Calculated properties

PET-MAD-S 1.6 (machine-learned potential) run on GeC₃Si₁₂ in I-4m2, no. 119 finished: B0 = 113 GPa
PET-MAD-S 1.6 (machine-learned potential) run on InGa₂Sb₃ in Imm2, no. 44 finished: B0 = 45 GPa
PET-OMAD-S (machine-learned potential) run on Cd₄S₂TeSe in Pm, no. 6 finished: B0 = 52 GPa
vdW-DF-C09 run on Li₆CuAl in P-6m2, no. 187 finished: B0 = 27 GPa
SevenNet-l3i5 (machine-learned potential) run on CrFeTe₂ in P-3m1, no. 164 finished: B0 = 49 GPa
PET-OMAD-S (machine-learned potential) run on Mg2Zn4S3Te3 in Cm finished: B0 = 53 GPa
MACE-MPA-0+D3(BJ) (machine-learned potential) run on ScInO₃ in R32, no. 155 finished: B0 = 166 GPa
MACE-MPA-0 (machine-learned potential) run on CdInGaSe4 in P222 finished: B0 = 32 GPa
PBE run on PbGeC2 in P3m1 finished: B0 = 116 GPa
PBEsol run on Al₂NP in R3m, no. 160 finished: B0 = 109 GPa
PET-OMat-S+D3(BJ) (machine-learned potential) run on Sb4SeS3Te2 in Pm finished: B0 = 30 GPa
MACE-MPA-0+D3(BJ) (machine-learned potential) run on cubic BaSnO3 in Pm-3m finished: B0 = 140 GPa [measured: bulk modulus = 176 GPa (cubic perovskite, powder, 300 K, high-pressure synchrotron x-ray diffraction)]
PET-MAD-S 1.6 (machine-learned potential) run on Sn₄TeSe₃ in Pm-3m, no. 221 finished: B0 = 46 GPa
CHGNet 0.3.0 (machine-learned potential) run on Au in Fm-3m finished: B0 = 107 GPa [measured: bulk modulus = 171 GPa (fcc, 298 K, from elastic constants)]
rigid-ion Morse (force field) run on BaSr₃Sn₄O₁₂ in Im-3m, no. 229 finished: B0 = 155 GPa
PBEsol run on CoAg₃ in Pm-3m, no. 221 finished: B0 = 130 GPa